Computed values

Crystal, Space group, System, Theory, Remark, Average volume per atom [Å^3/atom], measured
AuSbO₄, C2/c, -, GGA-PBEsol, -, 16.5, -
In5SnBiSb2Te, P1, -, GGA-PBEsol, -, 35.8, -
CuRh₂Mo, I4/mmm, -, GGA-PBEsol, -, 13.4, -
strontium peroxide, C2/c, -2.25% biaxial strain parallel to (001), PET-OMat-S (machine-learned potential), -, 15.3, unstrained SrO2 (I4/mmm): volume = 13.76 Å³/atom (diffraction)
Ga6N2P2BiSb, P1, -, r²SCAN, -, 19.4, -
Zr₂HfSc₃P₆, C2/m, -, HSE, -, 18.3, -
CdPbAs2, I-42d, -, DFT-LDA, -, 28.9, -
L12 Pd₃Cr, -, -, r²SCAN, not the ground state, 14.7, -
SnIn₂ZnO₆, R3, -2.4% uniaxial strain parallel to [0001], PBEsol+D3, -, 12.0, -
Na2HgCl4, Cmmm, -, GGA-PBEsol, -, 25.2, -
InScTe₃, Cmc2₁, -, HSE06+D3(BJ), -, 30.8, -
silver aluminum selenide, P4̄m2, -, PET-OMat-S (machine-learned potential), -, 25.2, AgAlSe2 (I-42d): volume = 23.83 Å³/atom (diffraction)